1. rhombohedral nickel oxide (space group R-3m): r²SCAN mean atomic volume 9.0 Å³/atom [observed: NiO (Fm-3m): volume = 9.12 Å³/atom (diffraction)]
2. trigonal W2MoS2Se2Te2 (space group P3m1): SevenNet-0+D3(BJ) (machine-learned potential) mean atomic volume 20.9 Å³/atom
3. triclinic SbAsTe3 (space group P1): r²SCAN mean atomic volume 33.6 Å³/atom
4. hexagonal WSn2Se6 (space group P-6m2): r2SCAN+rVV10 mean atomic volume 25.0 Å³/atom
5. cubic gold (space group Fm-3m), under uniaxial strain of +2.4% in the [110] direction: r²SCAN mean atomic volume 17.6 Å³/atom [observed: unstrained Au (Fm-3m): volume = 16.88 Å³/atom (293 K, diffraction)]
6. tetragonal Pb4CdS4Te (space group I4/m): HSE06 mean atomic volume 27.1 Å³/atom
7. trigonal Bi2CN2O2 (space group P-3m1), biaxially strained by -1.2% in the (10-10) plane: HSE06 mean atomic volume 15.4 Å³/atom
8. hexaiodobenzene (C6I6): HSE06+D3 mean atomic volume 27.0 Å³/atom [observed: volume = 25.07 Å³/atom (100 K, diffraction)]
9. Ba2SnGeO6 (space group P4/mmm), +2.4% biaxial strain in the (001) plane: PBEsol mean atomic volume 13.5 Å³/atom
10. rhombohedral Ba2SrLu4O9 (space group R32), at 20 GPa: PBEsol mean atomic volume 13.8 Å³/atom
11. monoclinic Cr2MoMnO8 (space group Cm): SevenNet-l3i5 (machine-learned potential) mean atomic volume 12.5 Å³/atom
12. tetragonal NbRu (space group P4/nmm): MS-B86bl mean atomic volume 15.9 Å³/atom [observed: NbRu (P4/mmm): volume = 15.21 Å³/atom (diffraction)]
13. orthorhombic Zr4Ti2VBi (space group Amm2): PBEsol mean atomic volume 19.8 Å³/atom
14. orthorhombic Pb4SnSe2Te3 (space group Imm2), biaxially strained by +1.5% in the (010) plane: PET-OMat-S (machine-learned potential) mean atomic volume 33.7 Å³/atom
15. RbPbRhF6 (space group F-43m), at 2 GPa: PBEsol mean atomic volume 14.1 Å³/atom
16. MgFePd6 (space group Cmmm): PBEsol mean atomic volume 14.4 Å³/atom